First-principles data

compound; space group; case; method; remark; highest optical phonon frequency at Γ [cm-1]; measured
Zr2AlKO6; Amm2, No. 38; -; SevenNet-l3i5 (machine-learned potential); without LO-TO splitting; 839; -
copper(I) aluminate; R3m, No. 160; -; DFT (LDA); without LO-TO splitting; 773; CuAlO2 (delafossite, R-3m): highest zone-centre phonon 767 cm⁻¹ (powder, Raman spectroscopy)
In4P3As; Amm2; -; GFN1-xTB (tight binding); without LO-TO splitting; 330; -
SnTaSe4; P-6m2, No. 187; -; PBE+D3(BJ); without LO-TO splitting; 233; -
wurtzite GaAs; P63mc; +1.5% biaxial strain in the (0001) plane; Tersoff (force field); without LO-TO splitting; 342; GaAs (P63mc): highest zone-centre phonon 267 cm⁻¹ (nanostructure, Raman scattering at room temperature)
IrNi4Si10; Immm; -; PET-OMat-S (machine-learned potential); without LO-TO splitting; 405; -
NbSi5C6; P3m1; -; GFN1-xTB (tight binding); without LO-TO splitting; 825; -
ordered GaP0.5As0.5; P-4m2, No. 115; in the In2PAs lattice; RPBE; without LO-TO splitting; 231; -